Formula	Symmetry	Functional	Predicted energy of the 5d–4f luminescence of Ce³⁺ [eV]
orthorhombic monocalcium aluminate	Pmmn	an estimate of Ce³⁺'s light (r2SCAN+U ΔSCF and a learned potential's force constants, scaled to measurement)	3.12
monoclinic K₃GdBr₆	P2₁/c	an estimate of Ce³⁺'s light (r2SCAN+U ΔSCF and a learned potential's force constants, scaled to measurement)	3.42
tetragonal LaAlBr₆	P4₁22	an estimate of Ce³⁺'s light (r2SCAN+U ΔSCF and a learned potential's force constants, scaled to measurement)	3.40
tetragonal BaSrSF₂	I4mm	an estimate of Ce³⁺'s light (r2SCAN+U ΔSCF and a learned potential's force constants, scaled to measurement)	2.92
tetragonal NaBa₂La(CN₂)₄	P422	an estimate of Ce³⁺'s light (PBEsol ΔSCF and a learned potential's force constants, scaled to measurement)	1.96
tetragonal CaY₂MgAl₂Hf₂O₁₂	I4̄2d	an estimate of Ce³⁺'s light (r2SCAN+U ΔSCF and a learned potential's force constants, scaled to measurement)	2.93
orthorhombic CsRb₂CaH₅	Immm	an estimate of Ce³⁺'s light (r2SCAN+U ΔSCF and a learned potential's force constants, scaled to measurement)	1.86
Sr3SiO5	P4/ncc	an estimate of Ce³⁺'s light (r2SCAN+U ΔSCF and a learned potential's force constants, scaled to measurement)	2.68